Calculated properties

When Li$_{2}$TaNbO$_{6}$ [P4mm] is calculated with r2SCAN meta-GGA, the strongest infrared line is 595 cm-1, the strongest infrared line's intensity is 5408 km/mol, the total infrared intensity is 15445 km/mol and the highest polar longitudinal frequency is 938 cm-1.
We ran r2SCAN + SOC on ruarsite (RuAsS) (remark: The undoped crystal's own electrons and holes change the coefficient by 10 μV/K or more up to 10¹⁹ per cm³ at 900 K, and the second set's often at heavier doping and lower temperature too. Those values hang on the gap, and on giving electrons and holes the same relaxation time. r2SCAN usually makes a gap too narrow. HSE06 gives these bands a gap of 1.51 eV) and found that its undoped Seebeck coefficient (best conducting, 600 K) is -183 μV/K, its undoped Seebeck coefficient (best conducting, 900 K) is -142 μV/K, its undoped Seebeck coefficient (second, 600 K) is 587 μV/K, its undoped Seebeck coefficient (second, 900 K) is 418 μV/K, its undoped Seebeck coefficient (third, 600 K) is 13 μV/K and its undoped Seebeck coefficient (third, 900 K) is -51 μV/K.
We ran r2SCAN+U on FeRuO4 [P21/c] and found that its energy of formation is -1.39 eV per atom.
When BaZrWO$_{6}$ [P$\bar{3}$1c] (at 300 K) is calculated with r2SCAN meta-GGA, the frequency below which heat is carried in 100 nm grains (50%) is 50 cm-1 and the frequency below which heat is carried in 100 nm grains (90%) is 214 cm-1.
We ran r2SCAN+U on SrMgVF6 [P-31c] (at 300 K) and found that its frequency below which heat is carried in 100 nm grains (50%) is 64 cm-1 and its frequency below which heat is carried in 100 nm grains (90%) is 166 cm-1.
When MgGa2Se4 [I-4] is calculated with r2SCAN+rVV10, the mean phonon frequency (Mg) is 248 cm-1, the mean phonon frequency (Ga) is 178 cm-1 and the mean phonon frequency (Se) is 149 cm-1.
We ran HSE06 + SOC on MgP$_{2}$ [Cmce] and found that its undoped conductivity over relaxation time (900 K) is 0.0013 ×10¹⁸ per Ω m s.
In experiments on As2Te3 (phase not stated), the refractive index is 3.8 (film, wavelength 1-8 um). We ran r2SCAN and r2SCAN+rVV10 on beta′-arsenic telluride (remark: has imaginary modes) and found that its electronic permittivity is 42.4, its refractive index is 6.51, its birefringence is 2.012, its reflectance below the gap is 0.538, its electronic polarisability is 31.8 Å³ per formula unit and its highest polar longitudinal frequency is 192 cm-1.
We ran r2SCAN+U and HSE06 on AgNiScF6 [P-31c] and found that its electronic permittivity is 2.30, its ionic permittivity is 4.15, its refractive index is 1.52, its birefringence is 0.048, its reflectance below the gap is 0.042 and its electronic polarisability is 9.21 Å³ per formula unit.
We ran r2SCAN+U on Mo(PO$_{4}$)F [C2/m] (at 600 K) and found that its lattice thermal conductivity is 2.6 W/(m K), its isotopically pure lattice thermal conductivity is 2.6 W/(m K), its lattice thermal conductivity in 100 nm grains is 2.4 W/(m K), its lattice thermal diffusivity is 0.95 mm²/s, its isochoric heat capacity is 2.77 MJ/(m³ K) and its heat capacity weighted anharmonic linewidth percent of frequency is 5.4.
We ran r2SCAN meta-GGA on YOS [Cmce] (at 300 K) and found that its median speed (heat carriers along the worst direction) is 3.0 km/s and its median lifetime (heat carriers along the worst direction) is 11 ps.
When Cu2AlBS4 [I-4] is calculated with r2SCAN meta-GGA, the Frohlich binding (hole) is 31 meV and the Frohlich binding (electron) is 19 meV.
When Ba2MnGe2O7 [P-421m] is calculated with r2SCAN+U, the rms displacement along one axis at 0 K (Ba) is 0.039 Å, the rms displacement along one axis at 0 K (Mn) is 0.046 Å, the rms displacement along one axis at 0 K (Ge) is 0.038 Å and the rms displacement along one axis at 0 K (O) is 0.063 Å.
When Ca$_{3}$Al$_{2}$As$_{4}$ [Pnnm] (at 300 K) is calculated with r2SCAN meta-GGA, the lattice thermal conductivity within one 100 nm grain (a) is 1.8 W/(m K), the lattice thermal conductivity within one 100 nm grain (b) is 2.1 W/(m K) and the lattice thermal conductivity within one 100 nm grain (c) is 5.0 W/(m K).
We ran r2SCAN meta-GGA on RuP$_{3}$ [P$\bar{1}$] (at 600 K) and found that its frequency below which heat is carried in 100 nm grains (50%) is 120 cm-1 and its frequency below which heat is carried in 100 nm grains (90%) is 228 cm-1.
When conduction-band electrons in calcium zinc oxysulfide [P6$_{3}$mc] is calculated with r2SCAN + SOC, the Seebeck coefficient at 900 K (doping 1e+18 per cm³) is -481 μV/K, the Seebeck coefficient at 900 K (doping 1e+19 per cm³) is -286 μV/K and the Seebeck coefficient at 900 K (doping 1e+20 per cm³) is -120 μV/K.
When SrB$_{2}$Se$_{6}$ [Cmc2$_{1}$] is calculated with r2SCAN meta-GGA, the refractive indices for light polarised (along a) is 2.594, the refractive indices for light polarised (along b) is 2.317 and the refractive indices for light polarised (along c) is 2.205.
When orthorhombic AlScSr₂S₅ [Cmc2₁, #36] is calculated with r2SCAN meta-GGA (remark: signs depend on the cell's orientation), the electrons' part of the Pockels coefficient (r42) is -0.59 pm/V, the electrons' part of the Pockels coefficient (r23) is -0.57 pm/V, the electrons' part of the Pockels coefficient (r13) is 0.48 pm/V, the electrons' part of the Pockels coefficient (r51) is 0.52 pm/V and the electrons' part of the Pockels coefficient (r33) is -0.28 pm/V.
When AgZn$_{2}$BO$_{4}$ [I$\bar{4}$2m] is calculated with r2SCAN + SOC (remark: The undoped crystal's own electrons and holes change the coefficient by 10 μV/K or more up to 10¹⁹ per cm³ at 900 K, and the second set's often at heavier doping and lower temperature too. Those values hang on the gap, and on giving electrons and holes the same relaxation time. r2SCAN usually makes a gap too narrow. HSE06 gives these bands a gap of 2.09 eV), the undoped carriers of each sign (600 K) is 1.3e+16 per cm³ and the undoped carriers of each sign (900 K) is 4.7e+17 per cm³.
When conduction-band electrons in BaNb$_{4}$O$_{11}$ [P6$_{3}$22] is calculated with r2SCAN + SOC, the highest power factor over relaxation time (300 K) is 12 ×10¹⁰ W/(m K² s), the highest power factor over relaxation time (600 K) is 18 ×10¹⁰ W/(m K² s) and the highest power factor over relaxation time (900 K) is 21 ×10¹⁰ W/(m K² s).
Experiment gives CuGaO2 (R-3m) a bulk modulus of 202 GPa (delafossite, powder). We ran r2SCAN meta-GGA on α-copper gallium oxide and found that its highest mode slope is 5.1 cm-1/GPa, its highest mode Gruneisen parameter is 1.18, its least Gruneisen parameter of modes from 50 cm-1 is -0.1 and its bulk modulus is 167 GPa.
When FeVSbO$_{6}$ [P4$_{2}$nm] (at 300 K) is calculated with r2SCAN+U, the cubic forces at classical thermal displacements percent of harmonic is 14, the four phonon percent of heat carrying phonons scattering is 4 and the tunnelling percent of conductivity is 4.
When SnGe$_{2}$As$_{3}$ [C2/m] is calculated with r2SCAN+rVV10, the vibrational free energy (50 K) is 30 meV/atom, the vibrational free energy (100 K) is 25 meV/atom, the vibrational free energy (200 K) is 4 meV/atom, the vibrational free energy (298 K) is -28 meV/atom, the vibrational free energy (600 K) is -168 meV/atom and the vibrational free energy (1000 K) is -413 meV/atom.
We ran r2SCAN meta-GGA on La$_{2}$Pd$_{2}$AsPO$_{2}$ [P4mm] (at 600 K) and found that its median speed (heat carriers along the worst direction) is 2.0 km/s and its median lifetime (heat carriers along the worst direction) is 9.9 ps.
We ran r2SCAN and r2SCAN+rVV10 on ZrSeS [P3m1] (remark: signs depend on the cell's orientation) and found that its Pockels coefficient (r51) is -4.47 pm/V, its Pockels coefficient (r22) is -3.07 pm/V, its Pockels coefficient (r33) is 1.62 pm/V and its Pockels coefficient (r13) is 0.23 pm/V.
When digallium pentatelluride [I4/m] is calculated with r2SCAN meta-GGA, the Frohlich binding (hole) is 12 meV and the Frohlich binding (electron) is 7 meV.
When Ca2AgRuO6 [R3] (at 600 K) is calculated with r2SCAN meta-GGA, the frequency below which heat is carried (50%) is 57 cm-1 and the frequency below which heat is carried (90%) is 155 cm-1.
When BaAl$_{4}$As$_{2}$O$_{12}$ [I4/m] (at 600 K) is calculated with r2SCAN meta-GGA, the median free path (heat carriers) is 17 nm, the median speed (heat carriers) is 3.5 km/s and the median lifetime (heat carriers) is 5.7 ps.
When AgCd2GaS4 [I-42m] is calculated with r2SCAN meta-GGA, the powder d is 11.0 pm/V, the largest d with pump and harmonic polarised alike is 15.0 pm/V and the Miller ratio is 0.099 pm/V.
When CeOs$_{4}$B$_{4}$ [P4$_{2}$/n] (at 600 K) is calculated with r2SCAN meta-GGA, the frequency below which heat is carried (50%) is 72 cm-1 and the frequency below which heat is carried (90%) is 158 cm-1.
We ran r2SCAN+rVV10 and r2SCAN on K$_{3}$MoO(SH)S$_{3}$ [Pmn2$_{1}$] and found that its electron Frohlich coupling is 4.69, its electron polaron binding is 129 meV and its mean longitudinal polar phonon is 26 meV.
When BaCuScTe2Se [Cmcm] is calculated with r2SCAN+rVV10, the rms displacement at 298 K (Ba, a) is 0.095 Å, the rms displacement at 298 K (Ba, b) is 0.111 Å, the rms displacement at 298 K (Ba, c) is 0.106 Å, the rms displacement at 298 K (Cu, a) is 0.139 Å, the rms displacement at 298 K (Cu, b) is 0.123 Å and the rms displacement at 298 K (Cu, c) is 0.124 Å.